DFT results

We ran GGA-PBEsol on Cu2GaAlS4 (I-4) and found that its orientationally averaged effective hole mass (harmonic average) is 0.501 m₀.
We ran GGA-PBEsol on F₂InTl (Amm2) and found that its orientationally averaged effective hole mass (harmonic average) is 0.710 m₀.
We ran GGA-PBEsol on Mg₂Pb₂S₂SeTe (Pm) (remark: doubtful) and found that its orientationally averaged effective hole mass (harmonic average) is 0.305 m₀.
We ran r²SCAN on Ca₂CrO₆V (C2/m) (remark: doubtful) and found that its orientationally averaged effective hole mass (harmonic average) is 2.821 m₀.
When C2BiO3 (C2/m) is calculated with r2SCAN+rVV10, the orientationally averaged effective hole mass (harmonic average) is 0.663 m₀.
We ran GGA-PBEsol on AuBa₂N (R3m) and found that its orientationally averaged effective hole mass (harmonic average) is 0.867 m₀, its modulus of rigidity (Hill average) is 16.17 GPa, its polycrystalline Young's modulus (Hill) is 42.96 GPa, its total energy with respect to the R3̄m structure is 0.55 meV atom⁻¹ and its ν_VRH is 0.329.
Measurements on MoSe2 (P63/mmc) find a hole mass of 0.6 m_e (monolayer, 80 K, micro-ARPES). When 3R-MoSe2 (R3m) is calculated with LDA (VWN), the orientationally averaged effective hole mass (harmonic average) is 1.010 m₀.
We ran r²SCAN on PtSe₃Sn (C2/m) and found that its orientationally averaged effective hole mass (harmonic average) is 0.893 m₀.
When C₄Ga₄Si (P6₃mc) is calculated with r²SCAN, the orientationally averaged effective hole mass (harmonic average) is 0.477 m₀, the modulus of rigidity (Hill average) is 119.6 GPa, the polycrystalline Young's modulus (Hill) is 286.3 GPa, the elastic modulus C11 is 366.8 GPa and the elastic modulus C12 is 109.3 GPa.
We ran GGA-PBEsol on Ca2SiSe4 (P21/m) and found that its orientationally averaged effective hole mass (harmonic average) is 0.463 m₀.
We ran r2SCAN+D3(BJ) on ClRhTe (C2/m) (+2.4% [001]/[010] shear strain) and found that its orientationally averaged effective hole mass (harmonic average) is 1.212 m₀, its energy difference ΔE with respect to the unstrained lattice is 1.324 meV atom⁻¹ and its shear stress is 0.759 GPa.
We ran rVV10 on BrH₃Pb (Cmc2₁) (7.5 GPa) (remark: doubtful) and found that its orientationally averaged effective hole mass (harmonic average) is 0.635 m₀.
We ran r²SCAN on N₂OTaY (P4mm) (5 GPa) and found that its orientationally averaged effective hole mass (harmonic average) is 0.456 m₀.
When As₂GaInORb₂ (Cm) (1 GPa) is calculated with GGA-PBEsol (remark: doubtful), the orientationally averaged effective hole mass (harmonic average) is 0.335 m₀.
When GeSc₄Se₇ (P3̄m1) is calculated with TASK, the orientationally averaged effective hole mass (harmonic average) is 0.798 m₀.
When Sc2CF2 (R-3m) is calculated with LDA (remark: doubtful), the orientationally averaged effective hole mass (harmonic average) is 0.999 m₀.
When C₁₆H₂₂Br₆F₂As₂Sn (P1̄) is calculated with rVV10 (remark: doubtful), the orientationally averaged effective hole mass (harmonic average) is 2.933 m₀.
We ran HLE17 on AlBGa₄N₆ (R3) and found that its orientationally averaged effective hole mass (harmonic average) is 0.780 m₀.
We ran rev-vdW-DF2 on sulfur trioxide (P2₁/c) (-1% uniaxial deformation along [001]) and found that its orientationally averaged effective hole mass (harmonic average) is 3.384 m₀, its energy difference ΔE with respect to the unstrained lattice is 0.317 meV atom⁻¹ and its uniaxial normal stress (compression negative) is -0.240 GPa.
We ran MVS on B₂C₈CdN₈ (P3̄m1) (remark: doubtful) and found that its orientationally averaged effective hole mass (harmonic average) is 2.206 m₀.
We ran GGA-PBEsol on Cd3HgZn4Se8 (R3m) (at 3 GPa) (remark: doubtful: the gap is so narrow that the bands may be inverted) and found that its orientationally averaged effective hole mass (harmonic average) is 0.144 m₀.
We ran GGA-PBEsol on Cd2ZnWO6 (P21/c) and found that its orientationally averaged effective hole mass (harmonic average) is 0.684 m₀.
We ran r²SCAN on silver tetracyanoborate (P4̄3m) (remark: doubtful) and found that its orientationally averaged effective hole mass (harmonic average) is 4.626 m₀.
We ran GGA-PBEsol on Mg2LaTaO6 (R-3) (+3% uniaxial strain along [11-20]) (remark: doubtful) and found that its orientationally averaged effective hole mass (harmonic average) is 2.510 m₀.
We ran LDA on ordered Ga₀.₅Al₀.₅As (P4̄m2) (+3.6% [100]/[001] shear strain) and found that its orientationally averaged effective hole mass (harmonic average) is 0.159 m₀, its energy difference ΔE with respect to the unstrained lattice is 5.089 meV atom⁻¹ and its shear stress is 2.034 GPa.
When Ag₂BiK₃NaSb (Imm2) is calculated with GGA-PBEsol, the orientationally averaged effective hole mass (harmonic average) is 1.072 m₀ and the relative energy vs. the Pm ordering with 48% heteroatomic pairs is 0.583 meV atom⁻¹.
When C7H7FO4 (P-1) is calculated with r2SCAN+D4 (remark: doubtful), the orientationally averaged effective hole mass (harmonic average) is 3.584 m₀.
We ran HISS on C₄H₄O₂ (P2₁) (remark: doubtful) and found that its orientationally averaged effective hole mass (harmonic average) is 2.088 m₀.
When C₂H₇N₃S₂ (P1̄) is calculated with r2SCAN+rVV10 (remark: doubtful), the orientationally averaged effective hole mass (harmonic average) is 4.538 m₀.
When tetragonal yttrium niobate (I4₁/a) (biaxially strained by -1% in the (001) plane) is calculated with r²SCAN (remark: doubtful), the orientationally averaged effective hole mass (harmonic average) is 2.042 m₀.
We ran GGA-PBEsol on AgCs₂Fr₃PSb (R3m) and found that its orientationally averaged effective hole mass (harmonic average) is 0.709 m₀.
When carbon dioxide (P4₂/mnm) (3 GPa) is calculated with r2SCAN+D3(BJ) (remark: doubtful: two programs disagree under rVV10), the orientationally averaged effective hole mass (harmonic average) is 2.256 m₀.